DFT results

Formula	Space group	System	Functional	Remark	Result	lab value
Ti2CoSi	F-43m	-	WC	-	maximum atom-resolved spin moment 1.346 μ_B	-
Sn2Ge5Si	Pm	uniaxially strained by +4.5% along [100], zero transverse strain	DFT (PBE)	-	ΔE vs. the undeformed cell 15.78 meV atom⁻¹; uniaxial tensile stress (negative in compression) 4.052 GPa	-
brannerite-type ZnV2O6	C2/m	-2.4% uniaxial strain along [010]	r2SCAN meta-GGA	-	a-axis lattice constant 9.373 Å; b 3.413 Å; c 6.686 Å; density 4.411 g/cm^3; mean NN distance 1.743 Å; smallest first-neighbour distance of vanadium 1.675 Å	ZnV2O6 (C2/m): a = 9.245, b = 3.528, c = 6.573 Å (powder XRD, on the paper's own axes); unstrained ZnV2O6 (C2): density = 4.38 g/cm³ (single crystal, X-ray density)
Si2CGe	I-42d	ε_biax = +1.5% in the (100) plane, all other strains zero	DFT (PBEsol)	-	ΔE vs. the undeformed cell 5.889 meV atom⁻¹; direction-averaged in-plane stress σip (positive for tension) 4.402 GPa	-
MgCd3ZnTe5	Cm	-2% (001) biaxial strain	SevenNet-l3i5 (machine-learned potential)	-	average volume per atom 34 Å3/atom	-
GeSi3C4	P3m1	-1.5% biaxial strain in the (0001) plane, other dimensions held	DFT-LDA	-	calculated electronic band gap 1.8 eV	-
As4Se4BrClI2	-	sheet, +1.5% uniaxial strain along a shortest lattice vector	PET-OMAD-S+D3(BJ) (machine-learned potential)	-	ΔE vs. the undeformed cell 1.004 meV atom⁻¹; uniaxial stress (tension positive) 0.718 N/m	-
Na2Mn3VO8	R-3m	-	PET-OMat-S (machine-learned potential)	-	average volume per atom 12 Å3/atom	-
TiMo	Pm-3m	-	DFT (PBEsol)	-	formation energy per atom 0.0 eV per atom	-
Rh	Fm-3m	-	DFT (PBEsol)	-	density of states within about 0.2 eV of the Fermi energy 1.350 states/eV per atom; mean magnitude of the group velocity on the Fermi surface 5.913 10⁵ m/s	-
CdMnFeO4	Pnma	-	r2SCAN meta-GGA	-	magnetic moment 0.0 Bohr magnetons per atom	-
CoNi2Cu2	R3m	at 5 GPa	DFT (PBEsol)	-	density of states within about 0.2 eV of the Fermi energy 0.934 states/eV per atom; degree of spin polarisation around EF -51.53 %; maximum atom-resolved spin moment 1.594 μ_B	-
Ta2O5	Cm	+3% shear strain between [100] and [010]	DFT (PBEsol)	-	calculated electronic band gap 3.0 eV	unstrained Ta2O5 (phase not stated): band gap = 4.0 eV
MgCr2S4	Fd-3m	-	HSE06 hybrid DFT	-	magnetic moment 0.9 Bohr magnetons per atom	-
W2MoSe9	Cmmm	-	LAK	-	density of states within about 0.4 eV of the Fermi energy 0.724 states/eV per atom	-
W3MoSe6Te2	Pm	-0.8% (001) biaxial strain	SevenNet-l3i5+D3(BJ) (machine-learned potential)	-	ΔE vs. the undeformed cell 1.561 meV atom⁻¹; direction-averaged in-plane stress σip (positive for tension) -1.486 GPa	-
wurtzite ZnSe	P63mc	+2% biaxial strain in the (0001) plane, other dimensions held	DFT (PBE)	-	softest optical mode frequency at q = 0 (negative if unstable) 51.92 1/cm	-
YPb2TaO6	Amm2	+3% [010] uniaxial strain	DFT (PBE)	-	electron band mass 0.47 m_e	-
Mo2SSe3	P-3m1	-	PBE+D3(BJ)	-	C33 64.79 GPa; C44 21.58 GPa; Poisson's ratio (Hill) 0.203	-
Li2AgBi	F-43m	-	DFT (PBEsol)	-	formation energy per atom -0.4 eV per atom	-
In3Al2GaSe6	-	two-dimensional structure, +1.5% uniaxial strain along the shortest lattice vector	DFT-LDA	doubtful	VBM depth below vacuum 6.2 eV	-
MnCo4Ni3	P-4m2	-	DFT (PBE)	-	magnetic moment 1.5 Bohr magnetons per atom	-
CaPbSn2O6	Amm2	-	LAK	-	electron band mass 0.29 m_e	-
Zn3Al2Ge3N8	Pm	-0.8% [100] uniaxial strain	DFT (PBEsol)	-	average volume per atom 11 Å3/atom	-
skutterudite LaRu4P12	-	-1% (001) biaxial strain	DFT (PBE)	-	density of states within about 0.4 eV of the Fermi energy 0.180 states/eV per atom; ΔE vs. the undeformed cell 3.241 meV atom⁻¹; direction-averaged in-plane stress σip (positive for tension) -3.368 GPa	-
Cd3ZnTe4	Cm	+3% (001) biaxial strain	GLLB-SC	-	directionally averaged hole effective mass (harmonic mean) 0.262 m_e	-
GeSb2SeTe3	Imm2	-	SevenNet-0 (machine-learned potential)	-	formation energy per atom -0.1 eV per atom	-
Li2FeCo3O8	R3m	-	PBE+U	-	magnetic moment 0.4 Bohr magnetons per atom	-
CoBr2	-	sheet, +1.5% biaxial strain in its plane	MS2	-	EA 5.0 eV	-
Mg6ZnS7	R-3m	-	PW91	-	electron band mass 0.39 m_e	-
cubic perovskite LiBaF3	-	-	DFT (PBE)	-	calculated direct band gap 6.670 eV	band gap = 9.8 eV
GaAlN2O8	C2	-1.6% (001) biaxial strain	DFT (PBE)	-	largest Ga–ligand distance in the first coordination shell 1.929 Å; ε⊥ (normal to the (001) plane) 1.181 %	-